DFT results

H2MnFeO4 (space group Pmc21), -0.5% uniaxial strain along [010]
functional: r²SCAN
distance from H to its farthest first-shell neighbor: 0.994 Å
average strain perpendicular to the loading direction: 0.112 %

Si2GeO6 (space group C222), at 10 GPa
functional: PBEsol+D3(BJ)
remark: doubtful: it relaxed to a cell whose proportions differ from the given one's by over 8%
volume: 12.9 A^3/atom

cubic Au2Zn (space group Fd-3m, #227)
functional: WC
near-Fermi-level density of states (DOS, window half-width ≈ 0.2 eV): 0.347 states/eV per atom

tetragonal Pb2TiCrO6 (space group P4/mmm, #123)
functional: PBE
volume: 12.1 A^3/atom

TaTe2, sheet
functional: WC
workfunction: 4.43 eV

Zr2CSn MAX phase
functional: PET-OMat-S (machine-learned potential)
volume: 18.2 A^3/atom

trigonal Ga4Te2SeS (space group P3m1, #156)
functional: r2SCAN+rVV10
computed smallest direct gap: 0.519 eV

hexagonal LaCl3 (space group P63/m)
functional: PBE
computed smallest direct gap: 3.855 eV
lab value: band gap 7.0 eV

β-silicon tetrabromide
functional: PBE0@PBE
computed E_gap: 6.14 eV

trigonal VSnTe4 (space group P3m1, #156), moments aligned ferromagnetically
functional: PBE+D3(BJ)
a: 3.940 Å
lattice parameter c: 12.35 Å
calculated density: 6.804 g/cm3
average distance from each atom to its closest neighbor: 2.832 Å

orthorhombic PbSrZr2O6 (space group Cmmm, #65)
functional: MACE-MPA-0 (machine-learned potential)
volume: 14.5 A^3/atom

monoclinic Mg3Zn2Cd3Se8 (space group Pm, #6)
functional: PBE
direction-averaged hole mass m_h (harmonic mean): 0.317 m_e

SnPtS4 (space group P3m1)
functional: LDA
direction-averaged hole mass m_h (harmonic mean): 1.061 m_e

orthorhombic SiGeC14 (space group Imm2, #44), -1.5% (001) biaxial strain
functional: PBE
volume: 6.9 A^3/atom

CuPt-ordered InGaSb2
functional: SevenNet-l3i5 (machine-learned potential)
bulk modulus B: 32 GPa

orthorhombic cadmium germanium arsenide (space group Aem2, #39), +1.6% (100) biaxial strain
functional: PBEsol
energy relative to the unstrained structure: 4.248 meV/atom
mean biaxial stress (tension positive): 1.728 GPa

trigonal SnWSeTe3 (space group P3m1, #156), under 3 GPa pressure
functional: rev-vdW-DF2
(V − V_0)/V_0: -6.871 %

monoclinic Nb6AsP5 (space group Cm, #8), -1% axial strain in the [001] direction
functional: PBE
a: 11.99 Å
b-axis length: 3.383 Å
lattice parameter c: 9.975 Å
calculated density: 6.726 g/cm3
average distance from each atom to its closest neighbor: 2.538 Å
shortest As nearest-neighbour distance: 2.605 Å

MgZnSnSiO6 (space group R3)
functional: MACE-MPA-0 (machine-learned potential)
bulk modulus B: 156 GPa

eta-AuSn4 (space group Ccce, #68), +1.5% (010) biaxial strain
functional: SCAN
volume: 25.6 A^3/atom
lab value: unstrained AuSn4 (Aea2): volume 24.84 Å³/atom (diffraction)

wurtzite CdSe (space group P63mc)
functional: GW (G0W0 from PBE)
computed smallest direct gap: 1.285 eV
lab value: band gap 1.73 eV (wurtzite)

β-AlGaO3 (space group C2/m)
functional: PBE
volume: 10.2 A^3/atom

orthorhombic CoPt2Ni (space group Cmmm, #65), +1% (010) biaxial strain
functional: PET-OMat-S (machine-learned potential)
volume: 13.5 A^3/atom

A15 Mo3Ga, (001) in-plane biaxial strain of +2.25%, no out-of-plane cell relaxation
functional: PW91
computed E_gap: 0.00 eV
lab value: unstrained Mo3Ga (A15, Pm-3n): band gap 0 eV (a metal, no gap)

trigonal TaSiC2 (space group P3m1, #156)
functional: PET-OMAD-S (machine-learned potential)
ΔH_f: -0.03 eV/atom

wurtzite zinc oxide, under 4 GPa pressure
functional: HSE06@PBE
computed smallest direct gap: 2.632 eV
lab value: ZnO (P63mc) at ambient pressure: band gap 3.2 eV (bulk)

ilmenite lithium niobate
functional: revPBE
ΔH_f: -2.50 eV/atom
lab value: LiNbO3 (rhombohedral, R3c): formation enthalpy -1342 kJ/mol (powder, 298 K, oxide melt solution calorimetry with thermochemical cycle)

orthorhombic Mn2FeB2O6 (space group Pnnm, #58)
functional: PBE+U
ΔH_f: -2.35 eV/atom

orthorhombic TiSi2O6 (space group C222, #21), -2% axial strain in the [100] direction
functional: PBEsol
distance from Si to its farthest first-shell neighbor: 1.626 Å
average strain perpendicular to the loading direction: 0.681 %

trigonal Sr2BrI3 (space group P3m1, #156)
functional: BLYP+D3
volume: 43.5 A^3/atom

cubic AlGa3Sb4 (space group P-43m, #215)
functional: PBE
ΔH_f: -0.16 eV/atom

h-boron nitride, -1.5% axial strain in the [1-100] direction
functional: GFN1-xTB (tight binding)
remark: doubtful
direction-averaged hole mass m_h (harmonic mean): 1.239 m_e